Simulation summary

Co<sub>2</sub>GeSi<sub>3</sub> (Pn-3m) by DFT (PBEsol) → volume 12.9 Å³/atom
BaNiZn<sub>2</sub> (R-3m) by r2SCAN+rVV10+SOC → volume 22.1 Å³/atom
Cu2ZnSnS4 (P-42c) by DFT (PBEsol) → volume 19.4 Å³/atom; vs lab value: Cu2ZnSnS4 (I-4): volume 20.02 Å³/atom (293 K, diffraction)
Ga<sub>3</sub>SiY<sub>6</sub>Zn<sub>2</sub> (I4mm) by DFT (r2SCAN) → volume 22.4 Å³/atom
NbVW<sub>2</sub> (Fm-3m) by OFR2 → computed band gap 0.00 eV
Hg<sub>4</sub>SSe<sub>3</sub> (Cm) by DFT (r2SCAN) → volume 28.7 Å³/atom
tetragonal GeO<sub>2</sub> by DFT (LDA) → volume 9.2 Å³/atom; vs lab value: volume 9.22 Å³/atom (diffraction)
Al<sub>2</sub>NiPt (Fm-3m) by EAM (force field) → C<sub>11</sub> 82.62 GPa, C<sub>12</sub> 126.1 GPa, C<sub>44</sub> 45.32 GPa
MoN<sub>5</sub>Nb<sub>4</sub> (Amm2) by DFT (PBEsol) → volume 10.5 Å³/atom
Cd5HgSe6 (P3m1) by DFT (r2SCAN) → volume 29.0 Å³/atom
GeNiZr (P6<sub>3</sub>mc) by PET-OMat-S (machine-learned potential) → K<sub>0</sub> 140 GPa
La2LuZr3Ga4 (C222) by DFT (r2SCAN) → longitudinal sound velocity v<sub>l</sub> (polycrystalline) 4.240 km/s, shear sound speed (polycrystalline) 2.313 km/s, Debye temperature from elastic wave velocities 265.1 K
Al<sub>3</sub>GdLa<sub>2</sub>Te<sub>6</sub> (P1) by PBEsol+U → maximum spin magnetic moment on a single atom 6.914 Bohr magnetons
Ca<sub>5</sub>Se<sub>4</sub>Te (Immm) by evGW@r2SCAN → computed band gap 3.71 eV
Cs<sub>2</sub>I<sub>4</sub>InTl (P2/m) by PET-OMat-S (machine-learned potential) → K<sub>0</sub> 11 GPa
InO<sub>6</sub>Y<sub>3</sub> (R3) by DFT (PBEsol) → K<sub>0</sub> 150 GPa